GGA-PBEsol gives SrPdH<sub>4</sub> (space group Immm) (+3% shear strain between [001] and [100]) (remark: without LO-TO splitting) a top optical phonon of 1922 cm⁻¹. SCAN predicts that LiSr<sub>4</sub>B<sub>3</sub>N<sub>6</sub> (space group Im-3m) (on the lattice of LiCa4B3N6) has a calculated band gap of 2.93 eV. RPA@r2SCAN gives ordered WS<sub>1.5</sub>Se<sub>0.5</sub> (space group P3m1) (remark: doubtful: it includes the strain energy of another functional's geometry) an energy of formation of -0.90 eV per atom. MACE-MPA-0 (machine-learned potential) predicts that ordered Sn<sub>0.5</sub>Ge<sub>0.5</sub>S<sub>0.25</sub>Se<sub>0.75</sub> (space group R3m) (+1.5% uniaxial strain along [11-20]) (remark: doubtful: it relaxed to a cell whose proportions differ from the given one's by over 8%) has a lowest optical phonon at the zone centre (negative if imaginary) of 33.92 cm⁻¹. rev-vdW-DF2 predicts that ordered ZnSnSe<sub>0.5</sub>Te<sub>1.5</sub> (space group R3m) has a density of states within about 0.2 eV of the Fermi level of 0.165 states/eV per atom. HSE predicts that Pb<sub>4</sub>C<sub>3</sub>Ge (space group I-42m) (remark: doubtful: it includes the strain energy of another functional's geometry) has an energy of formation of 1.31 eV per atom. optB86b-vdW predicts that Pd5Zn (space group Cmmm) has an energy of formation of -0.23 eV per atom. PET-OMAD-S (machine-learned potential) gives TiTaNb2 (space group Fm-3m) a shear modulus (Hill average) of 19.11 GPa, a Young's modulus (Hill average) of 54.81 GPa, an elastic constant C11 of 170.1 GPa, an elastic constant C12 of 124.0 GPa, an elastic constant C44 of 16.86 GPa and a Poisson's ratio (Hill average) of 0.434. MACE-MPA-0+D3(BJ) (machine-learned potential) gives Ba<sub>2</sub>ScBiO<sub>6</sub> (space group R-3) an energy of formation of -2.67 eV per atom. HSE06+D3(BJ) predicts that HfTi4S4Se6 (space group P3m1) has an energy of formation of -1.43 eV per atom. r²SCAN gives Rb2MnI5Br (space group I4mm) a volume of 39.1 Å³ per atom. PBE0-1/3 predicts that CsYCdBr<sub>6</sub> (space group P312) has a calculated band gap of 5.98 eV. PET-OMat-S (machine-learned potential) gives Ta<sub>2</sub>VC<sub>3</sub> (space group P4/nmm) an elastic constant C44 of 144.3 GPa, a Poisson's ratio (Hill average) of 0.255, a longitudinal speed of sound in a polycrystal of 6.823 km/s, a transverse speed of sound in a polycrystal of 3.913 km/s and an elastic Debye temperature of 588.6 K. PET-OMat-S (machine-learned potential) predicts that Ag<sub>2</sub>SiSe<sub>3</sub> (space group P2<sub>1</sub>/c) (-1.2% uniaxial strain along [010]) has a volume of 25.1 Å³ per atom. HSE12s gives IrNiSn4 (space group R-3m) a lowest optical phonon at the zone centre (negative if imaginary) of 66.14 cm⁻¹. HSE06+BSE predicts that antifluorite Li<sub>2</sub>O has a binding energy of the lowest direct exciton of 0.968 eV, an energy of the lowest bright exciton of 6.205 eV and a refractive index at 589 nm with excitons of 1.811. When Li2O (Fm-3m) is measured, the refractive index is 1.644 (at 589 nm, handbook value). HSE gives YSc2GaN4 (space group Cmmm) (-2.4% biaxial strain in the (001) plane, other dimensions held) a calculated smallest direct gap of 1.392 eV. AM05 gives Li<sub>4</sub>OI<sub>2</sub> (space group I4/mmm) a calculated smallest direct gap of 4.384 eV. MS2 gives VTe4 (space group P4/mcc) (on the lattice of TaTe4) a density of states within about 0.2 eV of the Fermi level of 0.404 states/eV per atom. HSE predicts that ordered Ti<sub>0.5</sub>Hf<sub>0.5</sub>B (space group Amm2) has a density of states within about 0.2 eV of the Fermi level of 0.351 states/eV per atom, a mean Fermi velocity of 5.749 10⁵ m/s, a shear modulus (Hill average) of 193.0 GPa, a Young's modulus (Hill average) of 444.8 GPa, a Poisson's ratio (Hill average) of 0.152 and a longitudinal speed of sound in a polycrystal of 7.323 km/s. rVV10 predicts that HgSbP (space group Cm) (remark: doubtful: it relaxed to a cell whose proportions differ from the given one's by over 8%) has an elastic constant C33 of 15.13 GPa, an elastic constant C44 of 6.11 GPa, a Poisson's ratio (Hill average) of 0.304, a longitudinal speed of sound in a polycrystal of 2.251 km/s, a transverse speed of sound in a polycrystal of 1.195 km/s and an elastic Debye temperature of 129.0 K. MACE-MPA-0 (machine-learned potential) predicts that Mg7S3Te4 (space group Imm2) has a volume of 29.3 Å³ per atom. r²SCAN gives Pb3Si5 (space group Cm) a highest zone-centre vibration of the computed cell of 473.8 cm⁻¹. GGA-PBEsol predicts that TlPS<sub>2</sub>TeSe (space group P1) has a hole mass (harmonic mean over directions) of 0.186 m_e, a shear modulus (Hill average) of 9.39 GPa, a Young's modulus (Hill average) of 24.35 GPa, a Poisson's ratio (Hill average) of 0.296 and a longitudinal speed of sound in a polycrystal of 2.545 km/s. LAK predicts that Rh<sub>8</sub>CuAu (space group P4/m) (remark: doubtful: it includes the strain energy of another functional's geometry) has an energy of formation of 0.10 eV per atom. SCAN+rVV10 predicts that Rh2In3 (space group P-3m1) (-0.8% uniaxial strain along [0001]) has a calculated band gap of 0.00 eV. HSE predicts that ordered Mg<sub>0.25</sub>Cd<sub>0.75</sub>Se<sub>0.5</sub>Te<sub>0.5</sub> (space group Cmm2) has a calculated smallest direct gap of 1.733 eV. HSE gives RbSrMgIn (space group F-43m) a calculated band gap of 0.00 eV. PET-OMAD-S (machine-learned potential) gives MgWSe4 (space group P2/c) a bulk modulus of 55 GPa. PBEsol+DMFT gives TaRhCu<sub>2</sub> (space group I-4m2) a calculated band gap of 0.00 eV. GGA-PBEsol predicts that CuInSTe (space group I2<sub>1</sub>2<sub>1</sub>2<sub>1</sub>) has a calculated band gap of 0.00 eV. LDA predicts that ordered AlAs<sub>0.5</sub>Sb<sub>0.5</sub> (space group I-42d) has a hole mass (harmonic mean over directions) of 0.254 m_e, a shear modulus (Hill average) of 36.96 GPa, a Young's modulus (Hill average) of 93.12 GPa, an elastic constant C11 of 98.80 GPa, an elastic constant C12 of 47.31 GPa and an elastic constant C13 of 47.69 GPa.